Simulation summary

Calculations on tetragonal MgTe in P4$_{2}$/mnm, No. 136 with TASK yield an onset of strong absorption (10 per μm) of 5.329 eV, a reflectance at 589 nm of 11.40 %, a refractive index at 589 nm of 2.019, an extinction coefficient at 589 nm of 0.000, a refractive index at 193 nm of 2.873 and an extinction coefficient at 193 nm of 1.873.
With r2SCAN+D3(BJ), we obtain for tetragonal Au$_{5}$Al in P4/mmm, No. 123 (+1.6% biaxial strain in (001), no Poisson relaxation) a density of states within about 0.2 eV of the Fermi level of 0.283 states/eV per atom.
With PBEsol+SOC, we obtain for orthorhombic ScPtCoCu in Pmmm, No. 47 a net magnetic moment of 0.16 μB/atom.
Calculations on monoclinic Mo$_{2}$Ir$_{3}$Co$_{3}$ in Pm, No. 6 (ε_[100] = +1.5%, uniaxial) with DFT-r2SCAN yield a net magnetic moment of 0.43 μB/atom.
Calculations on SrNiO3 in Pm-3m with DFT-r2SCAN (remark: doubtful) yield a density of states within about 0.2 eV of the Fermi level of 0.862 states/eV per atom and a largest spin moment on one atom of 0.932 μB.
Calculations on Bi3SbSe3 in P21/m with PET-OMAD-S (machine-learned potential) yield a shear modulus (Hill average) of 13.51 GPa, a Young's modulus (Hill average) of 34.43 GPa, a Poisson's ratio (Hill average) of 0.274, a longitudinal speed of sound in a polycrystal of 2.422 km/s, a transverse speed of sound in a polycrystal of 1.350 km/s and an elastic Debye temperature of 141.7 K.
With DFT-PBEsol, we obtain for trigonal RhGe$_{4}$ in P3$_{1}$21, No. 152 a theoretical band gap of 0.00 eV. Experiment gives it a band gap of 0 eV (hexagonal, a metal, no gap).
Calculations on orthorhombic Sc$_{3}$SiS$_{2}$ in Immm, No. 71 with DFT-PBEsol yield a volume of 18.0 Å³/atom.
With DFT-HSE06, we obtain for Mg4LaIn3 in P4/mmm a bulk modulus of 45 GPa.
With mBJ, we obtain for tetragonal YNbO$_{4}$ (biaxially strained by -1% in the (001) plane) (remark: doubtful) a hole mass (harmonic mean over directions) of 2.381 m_e.
Calculations on triclinic C$_{8}$H$_{7}$BrO$_{2}$ in P$\bar{1}$, No. 2 (pressure: 6 GPa) with r2SCAN+D3(BJ) yield a mean electron effective mass of 4.00 m_e.
Calculations on IrSnS4 in P2/m with DFT (LDA) (remark: doubtful: it includes the strain energy of another functional's geometry) yield a formation energy of -0.54 eV/atom.
With DFT-r2SCAN, we obtain for TaV5Nb in P-1 (at 5 GPa) a longest distance from V to its first shell of neighbours of 3.257 Å and a change in volume of -2.530 %.
With GW (G₀W₀@r2SCAN), we obtain for CH4N2Se in P4/nmm (at 2 GPa) a theoretical band gap of 6.36 eV.
Calculations on orthorhombic SrIrIn$_{2}$ in Cmcm, No. 63 with optB88-vdW (remark: doubtful: it includes the strain energy of another functional's geometry) yield a formation energy of -0.47 eV/atom.
Calculations on orthorhombic Ta$_{4}$VW in Pmma, No. 51 with DFT-r2SCAN yield a volume of 16.9 Å³/atom.
With DFT-r2SCAN, we obtain for Sc4S3 in Cmmm (-4.5% biaxial strain in the (001) plane) a volume of 18.2 Å³/atom.
Calculations on tetragonal TaAlN in P4/nmm, No. 129 with PET-OMat-S (machine-learned potential) yield a lowest optical phonon at the zone centre (negative if imaginary) of 72.82 cm⁻¹.
With GLLB-SC, we obtain for monoclinic Pb$_{3}$CdSeTe$_{3}$ in Cm, No. 8 a hole mass (harmonic mean over directions) of 0.308 m_e.
Calculations on EuNiSi3 in I4mm with PET-OMat-S (machine-learned potential) yield a volume of 16.5 Å³/atom.
Calculations on cubic K$_{2}$TeBr$_{6}$ (ε_[001] = -3%, uniaxial) with DFT-r2SCAN yield a volume of 34.4 Å³/atom. In experiments on unstrained K2TeBr6 (Fm-3m), the volume is 34.47 Å³/atom (diffraction).
Calculations on HfSn2PtS8 in P3m1 (+3.6% biaxial strain in the (0001) plane, other dimensions held) with DFT-HSE06 yield a theoretical band gap of 1.44 eV.
Calculations on orthorhombic Co$_{2}$NiPtAl$_{4}$ in Pmm2, No. 25 with MACE-MPA-0 (machine-learned potential) yield a bulk modulus of 185 GPa.
Calculations on Na2InBiI6 in R3 (+1% (0001) biaxial strain) with DFT-r2SCAN yield a hole mass (harmonic mean over directions) of 0.485 m_e.